Compound	Space group	Case	expt.	Functional	Remark	Computed VBM–CBM gap [eV]
Bi₃GaSe₃Te₃	Pm	-	-	MS-B86bl	-	0.25
zinc telluride (ZnTe)	P6₄22	uniaxial strain ∥ [0001]: +0.75%	unstrained ZnTe (zinc blende, F-43m): band gap = 2.25 eV	DD-RSH-CAM	-	1.37
ordered Sn₀.₂₅Ge₀.₇₅	R3̄m	-	-	HSEsol	-	0.00
AgZn2AlSe2S2	Fmm2	-	-	GW (G0W0@r²SCAN)	-	2.79
InSbSc₂	R3̄m	-	-	DFT-HSE06	-	0.00
Ag₃Co	I4/mmm	-	-	PBEsol+SOC	not the ground state	0.00
InMg₂Rh₃	Cmmm	-	-	DFT-HSE06	-	0.00
CdHg₃STe₃	Amm2	(001) in-plane biaxial strain of +0.8%	-	r²SCAN+D4	-	0.00
Ag₂Al₃AuZr₃	P6̄2m	-	-	DFT-HSE06	-	0.00
Zr2PdAuCu2In2	P-4m2	-	-	DFT-HSE06	-	0.00
Hg₂LiS₂Se₂Tl	C2	-	-	DFT-r2SCAN	-	0.54
CsRbAu2H6	I-4m2	-	-	DFT-HSE06	-	3.51
Ni₄SiY	Cmmm	cell parameters taken from YNi₄Al	-	DFT-HSE06	-	0.00
Ag₂Au₂InSb	P4̄m2	-	-	HISS	-	0.00
Mg₂SrY	P4/mmm	-	-	DFT (LDA)	-	0.00
double perovskite tricalcium tungstate	-	(100) in-plane biaxial strain of -1.2%	unstrained Ca3WO6 (P21/c): band gap = 3.6 eV (powder, diffuse reflectance)	DFT (LDA)	-	3.12
Mg₄Se₂Te₃Zn	R3m	-	-	DFT (LDA)	-	0.82
TaSi2C3	P3m1	+2% uniaxial strain along [0001]	-	HSEsol	-	0.00
ordered AlP₀.₂Sb₀.₈	R3m	at 1.5 GPa	-	DFT-HSE06	-	0.97
ordered Hf₀.₇₅Ti₀.₂₅Ir	Imm2	-1.5% biaxial (100) strain at constant perpendicular cell length	-	SCAN	-	0.00
AuLuY₂Zn₂	P3̄m1	-	-	DFT-HSE06	-	0.00
2H-WSe2	P63/mmc	+3% uniaxial strain along [11-20], other dimensions held	unstrained WSe2 (layer-type, P63/mmc): band gap = 1.2 eV	GFN1-xTB (tight binding)	-	1.39
Na2CdSiS3Te	Cm	-	-	DFT-HSE06	-	2.29
Zn2Y2Cu2As3P	Cm	-	-	DFT-HSE06	-	0.52
IKO₆Pt	P312	+1.5% biaxial (112̄0) strain at constant perpendicular cell length	-	rev-vdW-DF2	-	2.04
OsRuSb₄	P2/m	-	-	DFT (LDA)	doubtful: the gap is so narrow that the bands may be crossed or inverted	0.13
Te3SeO8	C2	at 8 GPa	-	MN15-L	-	3.69
potassium cuprate(III) (KCuO₂)	Cmcm	-	-	DFT-PBEsol	-	0.86
BaCu₃Rh₂	P6/mmm	-	-	r²SCAN+SOC	-	0.00
PtTiZn	P4/nmm	-	-	DFT-HSE06	-	0.00
LiO₄RbW	I4̄	-	-	B3PW91	-	6.85
GaPSe₄	P4̄2c	-	-	DFT (LDA)	-	1.37